Simulation summary

Task: estimate the GGA-PBEsol result for the (010) surface of LaCO (C2/m) (5.9 Å film).
Answer: calculated minimum direct energy gap 2.749 eV

Q: What does HSEsol give for the (11-20) face of ScTlGeCl6 (No. 149) (6.7 Å slab)?
A: The calculated minimum direct energy gap is 4.633 eV.

Task: estimate the HSE06+D3(BJ) result for a 2D sheet of ThOHCl (No. 166) (2-layer slab).
Answer: calculated minimum direct energy gap 5.537 eV

Measurements on GaAl2N3 (alloy, P63mc) find a band gap of 4.87 eV (film, optical transmittance and reflectance).
Q: What does r²SCAN give for the (1 0 0) face of GaAl2N3 (No. 12) (12.3 Å slab)?
A: The calculated minimum direct energy gap is 2.513 eV.

Task: estimate the GGA-PBEsol result for the (010) surface of Sn3GeSi2 (Cm) (8.5 Å film, hydrogen-capped).
Answer: calculated minimum direct energy gap 0.986 eV

Task: estimate the r²SCAN result for the (010) surface of Cd2Hg3S3Se2 (Imm2) (8.5 Å film).
Answer: calculated minimum direct energy gap 1.140 eV

Q: What does N12-SX give for the (10-10) face of Rb2AgCoCl6 (No. 164) (17.8 Å slab)?
A: The calculated minimum direct energy gap is 2.765 eV.

Q: What does r²SCAN give for the (1 1 0) face of SnGe2Se2Te (No. 36) (11.4 Å slab)?
A: The calculated minimum direct energy gap is 1.248 eV.

Task: estimate the HSE06 result for Sc5GaN6 (No. 12).
Answer: calculated minimum direct energy gap 2.453 eV

Q: What does HSE12 give for the (001) surface of Sr4GaBi (C2/c) (12.3 Å film)?
A: The calculated minimum direct energy gap is 0.365 eV.

Q: What does HSE06 give for Ga5As2Sb3 (I-4m2)?
A: The calculated minimum direct energy gap is 0.707 eV.

Task: estimate the r²SCAN result for cesium metavanadate (No. 57).
Answer: calculated minimum direct energy gap 3.419 eV

Q: What does HSEsol give for the (1 0 0) face of In3P2As (No. 5) (12.6 Å slab)?
A: The calculated minimum direct energy gap is 1.614 eV.

Task: estimate the GGA-PBEsol result for the (1 0 0) face of In4AlPSb4 (No. 44) (6.7 Å slab).
Answer: calculated minimum direct energy gap 0.466 eV

Q: What does GGA-PBEsol give for the (0 0 1) face of TaTi2O6 (No. 136) (17.9 Å slab)?
A: The calculated minimum direct energy gap is 0.158 eV.

Q: What does HISS give for K2HgTe2 (No. 12)?
A: The calculated minimum direct energy gap is 2.783 eV.

Q: What does HSE06 give for the (11-20) face of Cd2Zn3S2Te3 (No. 160) (6.3 Å slab)?
A: The calculated minimum direct energy gap is 2.510 eV.

Task: estimate the HISS result for the (001) surface of Li2O (P42/mnm) (4.6 Å film).
Answer: calculated minimum direct energy gap 4.777 eV

Q: What does HSE06+D3 give for a 2D sheet of SnPt3S2Se6 (No. 6) (1 monolayer)?
A: The calculated minimum direct energy gap is 1.791 eV.

Task: estimate the r²SCAN result for the (0 0 1) face of K2TlVSe4 (No. 121) (7.6 Å slab).
Answer: calculated minimum direct energy gap 1.688 eV

Q: What does HSE06 give for the (1 0 0) face of CsGaH4 (No. 62) (14.8 Å slab) (remark: doubtful: the cells may differ in a second way, such as a distortion that only some of them made, so their differences needn't come from the stated change)?
A: The calculated minimum direct energy gap is 5.788 eV.

Task: estimate the optB86b-vdW result for the (1 0 0) face of hafnium germanate (No. 141) (10.0 Å slab).
Answer: calculated minimum direct energy gap 3.410 eV

Q: What does r²SCAN give for the (1 0 0) face of CdZn2SeTe2 (No. 119) (6.4 Å slab)?
A: The calculated minimum direct energy gap is 1.670 eV.

Task: estimate the optB86b-vdW result for a 2D sheet of Y2CI2 (No. 164) (2-layer slab).
Answer: calculated minimum direct energy gap 0.826 eV

Task: estimate the HSE06 result for the (0 1 0) face of InCu3O2 (No. 64) (11.0 Å slab).
Answer: calculated minimum direct energy gap 0.967 eV

Q: What does HSEsol give for the (1 0 0) face of bismuth indate (No. 33) (8.9 Å slab)?
A: The calculated minimum direct energy gap is 3.470 eV.

Q: What does HSE06 give for Ba2AuSb (Fm-3m)?
A: The calculated minimum direct energy gap is 1.352 eV.

Task: estimate the BEEF-vdW result for the (1 0 0) face of Zn2SnGeAs4 (No. 82) (8.6 Å slab).
Answer: calculated minimum direct energy gap 0.513 eV

Q: What does HISS give for the (110) surface of MgC2 (P42/mnm) (13.9 Å film)?
A: The calculated minimum direct energy gap is 4.239 eV.

Q: What does sX-LDA give for the (0 1 0) face of MgHgS2 (No. 8) (4.1 Å slab)?
A: The calculated minimum direct energy gap is 2.848 eV.

Q: What does LDA give for the (11-20) face of MgCd3SeTe3 (No. 156) (4.5 Å slab)?
A: The calculated minimum direct energy gap is 2.527 eV.

Task: estimate the r2SCAN+rVV10 result for aluminum oxychloride (No. 29).
Answer: calculated minimum direct energy gap 4.771 eV